DFT results

Sr₂Y₂Bi₂P [I4/mmm] / r2SCAN+rVV10 / average interband contribution to Im(ε) in the 800–2500 nm range: 6.1
Cu₂MnGeS₄ [Pmn2₁] / r²SCAN / maximum integrated spin magnetization within an atomic sphere: 4.15 μ_B / energy of the lowest competing magnetic order relative to the lowest altermagnetic order: -5.4 meV per magnetic atom [experiment: ordered moment 4.3 μB (for Mn, neutron diffraction)]
Cr₄TiTe₈ [P-3m1] / r2SCAN+SOC / anisotropy constant K: 0.86 MJ/m³ / MAE: 0.44 meV per magnetic atom / magnetic anisotropy field HK: 5.3 T / magnetic hardness parameter κ: 2.56 / upper limit of the energy product: 33 kJ/m³ / spin magnetization: 0.41 T
bismuth oxysulfide [P-3m1] / r²SCAN / stiffness coefficient c11: 152 GPa / stiffness coefficient c12: 77.7 GPa / stiffness coefficient c13: 82.0 GPa / stiffness coefficient c33: 164 GPa / stiffness coefficient c44: 57.7 GPa / stiffness coefficient c14: -8.2 GPa
Hg₂AuInS₄ [I-42m] / r2SCAN+rVV10 / DOS(EF): 0.006 per eV per atom
C4H2Ag2O4 [P21/c] / r2SCAN+rVV10 shifted to the HSE06 gap / n at 589 nm along the indicatrix axis 30° from the crystallographic c axis: 1.95 / refractive index for 589 nm light polarised parallel to the b-axis: 1.96 / principal refractive index at 589 nm (43° from a): 2.21
Y₂Ni₂Ga₇Ge [I4mm] / r²SCAN / Drude plasma frequency: 4.52 eV / square root of the mean-square Fermi velocity: 6.82 ×10⁵ m/s / bulk resistivity × electron mean free path: 17.4 ×10⁻¹⁶ Ω m² / smallest principal plasma frequency: 2.16 eV / highest plasma frequency ωp in any direction: 5.32 eV / ρ0λ along the best axis: 12.6 ×10⁻¹⁶ Ω m²
SrIrPdGaSn [P4/nmm] / r²SCAN / mean atoms-in-molecules (AIM) basin volume for Sr: 18.5 Å3 / mean atoms-in-molecules (AIM) basin volume for Ir: 24.0 Å3 / mean atoms-in-molecules (AIM) basin volume for Pd: 24.5 Å3 / mean atoms-in-molecules (AIM) basin volume for Ga: 17.6 Å3 / mean atoms-in-molecules (AIM) basin volume for Sn: 20.8 Å3
monoclinic thallium gallium diselenide / r2SCAN+rVV10 / calculated Eg^dir (with SOC): 1.37 eV
BaNi₁₂P₆ [R-3m] / r²SCAN / volume per atom: 13.0 Å³ per atom
TmZn [Pm-3m] / r²SCAN / first-neighbor distance r(Tm–Zn): 3.02 Å
CoIr₃ [Cmmm] / r²SCAN / E_f: 0.02 eV atom⁻¹